| Formula | Symmetry | System | measured | Functional | Result |
|---|---|---|---|---|---|
| Mg2TiSiN4 | Pmn21 | +1% biaxial strain in the (001) plane | - | HSE06 | theoretical smallest valence-to-conduction band gap at the same k-point 4.356 eV; strain energy per atom 2.017 meV atom⁻¹; mean in-plane normal stress in the tension-positive convention 2.914 GPa |
| InSbS2 | C2/m | - | - | HSE06 | theoretical smallest valence-to-conduction band gap at the same k-point 1.388 eV |
| Ga4Al4Se7S | P3m1 | - | - | rev-vdW-DF2 | theoretical smallest valence-to-conduction band gap at the same k-point 1.070 eV |
| NaSr2Fe2N3 | C2/c | -1.5% uniaxial strain along [100] | - | HSE06 | theoretical smallest valence-to-conduction band gap at the same k-point 1.782 eV; maximum local spin moment 3.067 μ_B |
| LiH2I | P21/m | +1.5% biaxial strain in the (001) plane, other dimensions held | - | HSE06+D3(BJ) | theoretical smallest valence-to-conduction band gap at the same k-point 5.861 eV |
| Mg2Cd4Se2S3Te | Cm | [100], [010] shear strain component = +3.6% | - | HSE06 | theoretical smallest valence-to-conduction band gap at the same k-point 1.803 eV; strain energy per atom 2.208 meV atom⁻¹; tangential stress 0.722 GPa |
| InAl3SbAs3 | P3m1 | +2% biaxial strain in the (0001) plane | - | HSE06 | theoretical smallest valence-to-conduction band gap at the same k-point 1.027 eV; strain energy per atom 9.086 meV atom⁻¹; mean in-plane normal stress in the tension-positive convention 2.709 GPa |
| PdS2Br6 | P-1 | at p = 8 GPa | - | HSE06 | theoretical smallest valence-to-conduction band gap at the same k-point 1.673 eV |
| Pb2ScBiO6 | R-3 | -0.75% uniaxial strain along [0001] | - | HSE06 | theoretical smallest valence-to-conduction band gap at the same k-point 2.846 eV; strain energy per atom 0.387 meV atom⁻¹; applied uniaxial stress (σ > 0 for tension) -1.187 GPa |
| Cd3Mg3S2Se4 | P3m1 | - | - | GGA-PBEsol | theoretical smallest valence-to-conduction band gap at the same k-point 1.214 eV |
| RuO4 | C2/c | - | - | evGW0@r2SCAN | theoretical smallest valence-to-conduction band gap at the same k-point 5.273 eV |
| PbZn6Te7 | R3m | same cell size and shape as CdZn6Te7 | - | WC | theoretical smallest valence-to-conduction band gap at the same k-point 1.102 eV |
| AlB3As4 | R3m | +1% axial strain in the [1-100] direction | - | r²SCAN | theoretical smallest valence-to-conduction band gap at the same k-point 1.009 eV |
| MgHg2Zn3Te6 | P3m1 | -3.6% biaxial strain parallel to (10-10) | - | HSE06 | theoretical smallest valence-to-conduction band gap at the same k-point 1.113 eV; hole eff. mass (directional harmonic avg.) 0.260 m_e; strain energy per atom 20.23 meV atom⁻¹; mean in-plane normal stress in the tension-positive convention -2.817 GPa |
| CH5NO2 | Pc | at 4 GPa | - | HSE06+D3 | theoretical smallest valence-to-conduction band gap at the same k-point 6.048 eV |
| In2HfBr2I4 | C2/m | -3% biaxial strain parallel to (100) | - | GGA-PBEsol | theoretical smallest valence-to-conduction band gap at the same k-point 1.831 eV |
| InGaS3 | P61 | - | band gap 2.73 eV (imaging spectroscopic ellipsometry) | HSE06 | theoretical smallest valence-to-conduction band gap at the same k-point 3.265 eV |
| ordered BCl1.5I1.5 | P-6 | at p = 1 GPa | - | DD-r2SCANH | theoretical smallest valence-to-conduction band gap at the same k-point 4.988 eV |
| ordered HfS0.5Se1.5 | P3m1 | biaxially strained by -3% in the (0001) plane, cell otherwise fixed | unstrained HfS0.5Se1.5 (alloy, P-3m1): band gap 1.35 eV (300 K, optical absorption edge) | HSE06 | theoretical smallest valence-to-conduction band gap at the same k-point 1.874 eV |
| Li2UO4 | I4/mmm | - | - | sX-LDA | theoretical smallest valence-to-conduction band gap at the same k-point 3.984 eV |
| BaSeP2O8 | C2/m | -3% biaxial strain parallel to (001) | - | DD-r2SCANH | theoretical smallest valence-to-conduction band gap at the same k-point 5.322 eV |
| Hg3GeO4 | P1 | -0.75% biaxial strain parallel to (100) | - | HSE06+D3(BJ) | theoretical smallest valence-to-conduction band gap at the same k-point 3.191 eV |
| Ba2SnTe3 | C2/c | +0.75% biaxial strain in the (001) plane | - | B1WC | theoretical smallest valence-to-conduction band gap at the same k-point 2.558 eV |
| Cs2MgSnTe4 | I-42m | - | - | LDA | theoretical smallest valence-to-conduction band gap at the same k-point 1.278 eV |
| guanajuatite (Bi2Se3) | - | [010], [001] shear strain component = +1.5% | unstrained Bi2Se3 (tetradymite, R-3m): band gap 0.27 eV (298 K) | HSE06 | theoretical smallest valence-to-conduction band gap at the same k-point 1.514 eV |
| Ti2GeSiO8 | I-4 | - | - | HSE06 | theoretical smallest valence-to-conduction band gap at the same k-point 4.230 eV |
| fluorite-type SnO2 | Fm-3m | - | SnO2 (P42/mnm): band gap 3.5 eV (n-type electrode) | HSE06 | theoretical smallest valence-to-conduction band gap at the same k-point 3.304 eV; relative energy E_rel (reference: Fd-3m structure) 57.40 meV atom⁻¹ |
| Sc2GaAlN4 | I-4 | +1.5% axial strain in the [110] direction | - | HSE06 | theoretical smallest valence-to-conduction band gap at the same k-point 4.185 eV |
| BaCaSc4O8 | F-43m | - | - | B3LYP | theoretical smallest valence-to-conduction band gap at the same k-point 5.843 eV |
| Cu4I3Cl | P-43m | -0.5% biaxial strain in the (001) plane | - | LDA | theoretical smallest valence-to-conduction band gap at the same k-point 0.773 eV |
| 2H-CuAlO2 | - | [1-100], [0001] shear strain component = +2.25% | - | HSE06 | theoretical smallest valence-to-conduction band gap at the same k-point 3.983 eV; strain energy per atom 0.558 meV atom⁻¹; tangential stress 0.781 GPa |
| hcp Ar | P63/mmc | - | Ar (fcc, Fm-3m): band gap 14.2 eV | HSEsol | theoretical smallest valence-to-conduction band gap at the same k-point 10.17 eV |